{"formula": "Ti2Co2Cu", "sg": "P4/mbm", "case": "(100)-oriented surface, 10.0 Å slab", "xc": "HSE06", "remark": "doubtful: it includes the strain energy of another functional's geometry", "γ_surf [J m⁻²]": 2.35}
{"formula": "ZnCP2", "sg": "I-42d", "xc": "HSE06", "E_form [eV per atom]": 0.50}
{"formula": "NbPd6Zn", "sg": "P4/mmm", "xc": "PBEsol", "density of states within about 0.4 eV of the Fermi energy [states/eV per atom]": 0.520}
{"formula": "Ba2Sr4N3H3", "sg": "C2/m", "xc": "PET-OMAD-S (machine-learned potential)", "E_form [eV per atom]": -0.63}
{"formula": "Ba2Y2O5", "sg": "C2/m", "case": "(010)-oriented surface, 8.5 Å slab", "xc": "HSE12", "theoretical electronic band gap [eV]": 3.71}
{"formula": "BaZnIn6", "sg": "P4/mmm", "case": "neutral vacant indium site (next to 3 In and 2 Zn), relative to the pure elements, supercell of 32 atoms", "xc": "r²SCAN", "formation energy [eV]": 0.65}
{"formula": "CrIrCo2", "sg": "Cmcm", "xc": "PBEsol", "density of states within about 0.2 eV of the Fermi energy [states/eV per atom]": 0.994, "spin polarization near EF [%]": 5.47, "maximum local spin moment [μB]": 0.426}
{"formula": "Ca2Au2PSb", "sg": "P3m1", "case": "substitutional tellurium impurity at the antimony site, 1-in-9 replacement", "xc": "PBEsol", "remark": "doubtful", "ΔE_sub [eV]": -0.16}
{"formula": "MgZrAl", "sg": "P-62m", "case": "(10-10) surface, 13.6 Å film", "xc": "r²SCAN", "density of states within about 0.2 eV of the Fermi energy [states/eV per atom]": 0.768}
{"formula": "La2Se3S", "sg": "Imm2", "xc": "sX-LDA", "theoretical electronic band gap [eV]": 1.56}
{"formula": "Ga2SnI6", "sg": "R3", "case": "sheet, 1 layer", "xc": "r2SCAN+D3(BJ)", "average electron effective mass [m_0]": 0.62}
{"formula": "Td-tungsten ditelluride", "xc": "HSE06", "theoretical electronic band gap [eV]": 0.00, "lab value": "WTe2 (6-layer polytype, Pmn21): band gap 0.03 eV (film, doped, 2 layers, 10 K, ARPES)"}
{"formula": "LiBiF4", "sg": "I41/a", "case": "(101) surface, 4.8 Å film", "xc": "r2SCAN+D4", "γ_surf [J m⁻²]": 0.60}
{"formula": "RuPt14Pd", "sg": "P4/mmm", "case": "neutral ruthenium-on-platinum antisite (site 2 of 5), relative to the pure elements, supercell of 32 atoms", "xc": "HSE06", "remark": "doubtful: it includes the strain energy of another functional's geometry", "formation energy [eV]": 0.60}
{"formula": "Ga3AlP2As2", "sg": "Pm", "case": "substitutional silicon impurity at the gallium site (site 3 of 3), x_Si = 8.33%", "xc": "HSE06", "theoretical largest gap near EF [eV]": 1.910, "theoretical electronic gap between occupied and empty levels [eV]": 0.000}
{"formula": "La2PtPd", "sg": "R-3m", "xc": "PBEsol", "Debye temperature from elastic constants [K]": 184.5}
{"formula": "TaNb3As2P2", "sg": "C2", "case": "neutral vacant arsenic site (site 1 of 2), 32 atoms per supercell", "xc": "HSE06", "density of states within about 0.4 eV of the Fermi energy [states/eV per atom]": 0.263}
{"formula": "Cs4TlCl5", "sg": "I4", "case": "(110) surface, 22.7 Å film", "xc": "N12", "conduction band minimum below the vacuum level [eV]": 1.14}
{"formula": "Y4Pd2Ag", "sg": "R-3m", "case": "(10-11)-oriented surface, 4.2 Å slab", "xc": "HISS", "work function Φ [eV]": 2.54}
{"formula": "SrScAgSSe2", "sg": "Cmcm", "xc": "BLYP", "average volume per atom [Å³ per atom]": 25.1}
{"formula": "IrNiSn4", "sg": "P4/mmm", "case": "(101)-oriented surface, 14.5 Å slab", "xc": "BEEF-vdW", "work function Φ [eV]": 4.44}
{"formula": "In7As6Sb", "sg": "P1", "case": "substitutional tellurium impurity at the arsenic site (site 5 of 6), 1-in-12 replacement", "xc": "r²SCAN", "lattice parameter a [angstrom]": 4.422, "b [angstrom]": 9.833, "cell length c [angstrom]": 10.79, "average distance from the dopant site to its 4 nearest neighbors [angstrom]": 2.914, "per-atom volume change ΔV/V0 [%]": 2.752}
{"formula": "ScAl2Si2", "sg": "P-3m1", "case": "(0001) surface, 12.3 Å film", "xc": "HSE06", "work function Φ [eV]": 4.11}
{"formula": "Cs6Na3Ir3O2Cl16", "sg": "P1", "case": "dopant pair: middle", "xc": "r²SCAN", "theoretical electronic gap between occupied and empty levels [eV]": 0.666}
{"formula": "PtAg3HgCu3", "sg": "Pmmm", "xc": "r²SCAN", "mean separation ⟨d⟩ between silver and its 12 closest neighbors [angstrom]": 2.785}
{"formula": "In2AlAs2Sb", "sg": "Cm", "case": "(010)-oriented surface, 4.3 Å slab", "xc": "LDA", "conduction band minimum below the vacuum level [eV]": 3.80}
{"formula": "antimony oxysulfide", "sg": "Cmc21", "case": "(110)-oriented surface, 14.8 Å slab", "xc": "HSEsol", "ionization potential [eV]": 6.11}
{"formula": "Ti6Mo3WRh2", "sg": "I4mm", "xc": "MS2", "remark": "doubtful: it includes the strain energy of another functional's geometry", "E_form [eV per atom]": -0.32}
{"formula": "Zr2MoAu", "sg": "P4/mmm", "case": "neutral Mo-on-Zr antisite, 32-atom cell", "xc": "r²SCAN", "density of states within about 0.4 eV of the Fermi energy [states/eV per atom]": 0.753}
{"formula": "Pb2HfTiO6", "sg": "Cm", "case": "neutral lead self-interstitial, 30 atoms per supercell", "xc": "r²SCAN", "remark": "doubtful: the cell, or its vacuum, may be too small for this result", "greatest distance moved by any host atom [angstrom]": 1.796}
{"formula": "Ti2Sn2S5Se3", "sg": "Cm", "case": "substitutional phosphorus impurity at the sulfur site (site 3 of 4), 1-in-10 replacement", "xc": "PBEsol", "density of states within about 0.4 eV of the Fermi energy [states/eV per atom]": 0.339}
{"formula": "RbSc5Te8", "sg": "C2/m", "xc": "r²SCAN", "directional harmonic mean hole mass ⟨1/mh*⟩⁻¹ [m_0]": 0.259}